First-principles data

NaSb3O9 (space group P6/mmm), +2% (0001) biaxial strain
functional: DFT (PBEsol)
remark: doubtful
density of states within about 0.4 eV of the Fermi level: 0.529 states/eV per atom

ScAu2NiO4 (space group P-3m1)
functional: WC
remark: not the ground state
net moment: 0.12 μB per atom

MgSiSb2 (space group Pna21)
functional: PET-MAD-S 1.6 (machine-learned potential)
volume: 30.2 Å³ per atom

potassium hexafluorocobaltate(III) (space group Fm-3m), +1.5% (001) biaxial strain
functional: DFT (PBE)
largest spin moment on one atom: 3.210 μB

ReSTe (space group F-43m), -0.75% biaxial strain in the (001) plane
functional: DFT (PBE)
remark: doubtful: the gap is so narrow that the bands may be crossed or inverted
calculated smallest direct gap: 0.646 eV

Ti5Al2C3 (space group R-3m)
functional: MACE-MPA-0 (machine-learned potential)
volume: 13.2 Å³ per atom

LaNiBN (space group P4/nmm), +3% (100) biaxial strain
functional: DFT (PBE)
density of states within about 0.2 eV of the Fermi level: 0.452 states/eV per atom
energy relative to the unstrained cell: 13.66 meV/atom
mean in-plane stress, positive in tension: 5.313 GPa

Cs2Tl2Br3F3 (space group R3m)
functional: DFT (LDA)
energy of formation: -1.87 eV per atom

NbW3S7Se (space group Cm), uniaxial [100] strain of +1%
functional: PBE+D3(BJ)
longest distance from W to its first shell of neighbours: 2.542 Å
mean transverse strain: -0.089 %

SrCaSn2O6 (space group Imm2)
functional: DFT (LDA)
calculated smallest direct gap: 2.437 eV

CdZn2SSe2 (space group P3m1)
functional: r2SCAN+D3(BJ)
remark: doubtful: it includes the strain energy of another functional's geometry
energy of formation: -0.84 eV per atom

Nb2AsP (space group Imm2), +1% (001) biaxial strain
functional: PET-MAD-S 1.6 (machine-learned potential)
energy relative to the unstrained cell: 2.977 meV/atom
mean in-plane stress, positive in tension: 2.824 GPa

4H-silver (space group P63/mmc)
functional: SCC-DFTB (tight binding)
density of states within about 0.2 eV of the Fermi level: 0.345 states/eV per atom
mean Fermi velocity: 11.38 10⁵ m/s

GeSi3O8 (space group P321), P321 order with 12% unlike pairs
functional: PBE+D3
remark: doubtful: it includes the strain energy of another functional's geometry
energy of formation: -2.35 eV per atom

VReS2Se2 (space group P-6m2)
functional: PET-OMat-S (machine-learned potential)
remark: doubtful: it includes the strain energy of another functional's geometry
energy of formation: -0.48 eV per atom

EuSnN2 (space group P3m1), -2% (10-10) biaxial strain
functional: DFT (PBE)
net moment: 1.65 μB per atom

ScIn4GaN6 (space group P3m1)
functional: SCAN
mean electron mass: 0.13 electron masses

VAsBr, 2D slab, biaxial in-plane strain ε = +2%
functional: DFT (PBEsol)
density of states within about 0.2 eV of the Fermi level: 0.851 states/eV per atom
spin polarisation near the Fermi level: -34.91 %
largest spin moment on one atom: 0.420 μB
energy relative to the unstrained cell: 6.943 meV/atom
mean in-plane stress, positive in tension: 1.758 N/m

Fe7CoCr4O16 (space group P-4m2)
functional: DFT (r2SCAN)
net moment: 0.53 μB per atom

InSbSe3, 2D slab, in the unit cell of BiSbSe3
functional: DFT (PBE)
calculated smallest direct gap: 1.151 eV

BaPbTi2O6 (space group I4mm), (001) plane strained biaxially by +1.6%, remaining dimensions unchanged
functional: PET-OMat-S+D3(BJ) (machine-learned potential)
energy relative to the unstrained cell: 6.924 meV/atom
mean in-plane stress, positive in tension: 5.119 GPa

Sr2TiZrO6 (space group P4/mcc)
functional: rigid-ion Morse (force field)
volume: 13.1 Å³ per atom

PbBi2SnO6 (space group R3), +2% biaxial strain in the (10-10) plane, other dimensions held
functional: DFT (LDA)
remark: doubtful: the k-points may have missed a band edge, or a crossing of bands
mean electron mass: 0.90 electron masses

MnFeCoAl (space group F-43m)
functional: RPBE
net moment: 0.75 μB per atom
measured: saturation moment per atom = 0.775 μB (5 K, SQUID magnetometry)